Computed values

Formula	Space group	Case	Functional	Remark	Result	experimental value
ordered Si₀.₅Sn₀.₅	R3m	-	PBE	-	cell length a 4.273 Å; lattice constant c 52.91 Å; density 4.370 g/cm3; mean nearest-neighbour (NN) spacing 2.559 Å; shortest Sn–neighbor distance in the first coordination shell 2.604 Å; maximum distance from Sn to its first-shell neighbors 2.878 Å	-
Ca₆As₃Br₂Cl	P31m	-	r²SCAN	-	cell length a 7.595 Å; lattice constant c 7.499 Å; density 2.928 g/cm3; mean nearest-neighbour (NN) spacing 2.875 Å	-
ordered Hf₁.₅Zr₁.₅AlN	Amm2	-	PBEsol	-	cell length a 8.879 Å; unit-cell parameter b 3.311 Å; lattice constant c 11.37 Å; density 8.856 g/cm3; mean nearest-neighbour (NN) spacing 2.357 Å; shortest N–neighbor distance in the first coordination shell 2.203 Å	-
Ba2TiPbO6	Amm2	-	PBEsol	-	cell length a 8.127 Å; unit-cell parameter b 5.920 Å; lattice constant c 5.985 Å; density 7.217 g/cm3; mean nearest-neighbour (NN) spacing 2.121 Å	-
TiSiO₄	C2	-	PBE	-	cell length a 9.234 Å; unit-cell parameter b 5.297 Å; lattice constant c 9.293 Å; density 2.045 g/cm3; mean nearest-neighbour (NN) spacing 1.705 Å; angle β between the conventional lattice vectors a and c 91.01 °	-
Ta₃Ti₂HfN₆	Pmm2	-	PBE	-	cell length a 3.104 Å; unit-cell parameter b 4.378 Å; lattice constant c 9.349 Å; density 11.78 g/cm3; mean nearest-neighbour (NN) spacing 2.174 Å	-
TaVCSi	R3m	at 10 GPa	r²SCAN	-	cell length a 2.967 Å; lattice constant c 19.27 Å; density 9.223 g/cm3; mean nearest-neighbour (NN) spacing 2.188 Å; V-site bond length averaged over the 3 nearest neighbours 1.994 Å	-
BaGdSi4N7	P63mc	-	PBE+U	-	cell length a 6.128 Å; lattice constant c 9.989 Å	-
Sn₂SiGe₃	P3m1	+1.5% biaxial strain in the (0001) plane	r²SCAN	-	cell length a 4.248 Å; lattice constant c 20.66 Å; density 4.972 g/cm3; mean nearest-neighbour (NN) spacing 2.558 Å; shortest Sn–neighbor distance in the first coordination shell 2.604 Å; maximum distance from Sn to its first-shell neighbors 2.677 Å	-
Zn₅Pd₅Zr₂	Cm	-0.8% biaxial strain in the (001) plane	PBE	-	cell length a 9.033 Å; unit-cell parameter b 5.181 Å; lattice constant c 8.799 Å; density 8.812 g/cm3; mean nearest-neighbour (NN) spacing 2.634 Å; shortest Pd–neighbor distance in the first coordination shell 2.487 Å	-
SnRu₂SeS₂	Pc	-	PBE	-	cell length a 6.223 Å; unit-cell parameter b 6.094 Å; lattice constant c 6.205 Å; density 7.072 g/cm3; mean nearest-neighbour (NN) spacing 2.385 Å; angle β between the conventional lattice vectors a and c 112.2 °	-
Hf₄Mo₄CN₇	Amm2	at 5 GPa	PBEsol	-	cell length a 4.371 Å; unit-cell parameter b 8.687 Å; lattice constant c 8.865 Å; density 11.92 g/cm3; mean nearest-neighbour (NN) spacing 2.148 Å; Mo-site bond length averaged over the 6 nearest neighbours 2.196 Å	-
Pb₂NI	R3̄m	-	r²SCAN	-	cell length a 3.908 Å; lattice constant c 23.57 Å; density 8.872 g/cm3; mean nearest-neighbour (NN) spacing 2.824 Å	-
β-CrPO₄	-	-1.5% biaxial strain in the (001) plane	r²SCAN	not the ground state	cell length a 5.092 Å; unit-cell parameter b 7.659 Å; lattice constant c 6.225 Å; density 4.021 g/cm3; mean nearest-neighbour (NN) spacing 1.594 Å; shortest P–neighbor distance in the first coordination shell 1.501 Å	CrPO4 (Cmcm): a = 5.165, b = 7.75, c = 6.131 Å (on the paper's own axes)
Co₂Na₂O₃	P2₁/c	-	PBE+U	-	cell length a 5.874 Å; unit-cell parameter b 5.882 Å; lattice constant c 6.077 Å; angle β between the conventional lattice vectors a and c 119.0 °	-
Cu₇NaO₄	C2/m	-	PBE	-	cell length a 6.337 Å; unit-cell parameter b 6.045 Å; lattice constant c 8.886 Å; density 5.206 g/cm3; mean nearest-neighbour (NN) spacing 1.885 Å; angle β between the conventional lattice vectors a and c 94.67 °	-
WMoS3Se	P3m1	-2.4% uniaxial strain along [0001]	PBE+D3(BJ)	-	cell length a 3.186 Å; lattice constant c 23.95 Å; density 7.180 g/cm3; mean nearest-neighbour (NN) spacing 2.423 Å; shortest W–neighbor distance in the first coordination shell 2.404 Å; maximum distance from W to its first-shell neighbors 2.524 Å	-
NiPtFeMn	P4mm	-0.8% biaxial strain in the (110) plane	PBEsol	-	cell length a 2.686 Å; lattice constant c 6.929 Å; density 12.11 g/cm3; mean nearest-neighbour (NN) spacing 2.506 Å; shortest Ni–neighbor distance in the first coordination shell 2.455 Å; maximum distance from Ni to its first-shell neighbors 2.686 Å	-
Mn₁₆Hf₆Si₇	Fm3̄m	-	PBE	-	cell length a 11.58 Å	-
Rb2Li2TeSe3	P3m1	at 0.5 GPa	PBE	-	cell length a 5.030 Å; lattice constant c 11.62 Å; density 3.583 g/cm3; mean nearest-neighbour (NN) spacing 2.894 Å	-
ordered Ge₁.₅Si₁.₅N₄	C2	-0.8% biaxial strain in the (001) plane	PBEsol	-	cell length a 9.294 Å; unit-cell parameter b 6.588 Å; lattice constant c 6.567 Å; density 4.761 g/cm3; mean nearest-neighbour (NN) spacing 1.758 Å; shortest N–neighbor distance in the first coordination shell 1.728 Å	-
PaOBr₃	C2/m	-	r2SCAN+D3(BJ)	-	cell length a 16.99 Å; unit-cell parameter b 3.998 Å; lattice constant c 9.780 Å; density 5.550 g/cm3; mean nearest-neighbour (NN) spacing 2.526 Å; angle β between the conventional lattice vectors a and c 118.7 °	-
A15 PtTi₃	-	-	PBE	-	cell length a 5.042 Å; density 8.777 g/cm3; mean nearest-neighbour (NN) spacing 2.595 Å	a = 5.032 Å (A15)
cristobalite-type BAsO₄	-	-0.75% biaxial strain in the (110) plane	PBEsol	-	cell length a 4.517 Å; lattice constant c 6.762 Å; density 3.604 g/cm3; mean nearest-neighbour (NN) spacing 1.512 Å; shortest O–neighbor distance in the first coordination shell 1.472 Å; maximum distance from O to its first-shell neighbors 1.472 Å	unstrained BAsO4 (I-4): density = 3.64 g/cm³; unstrained BAsO4 (tetragonal, I-4): a = 4.459, c = 6.796 Å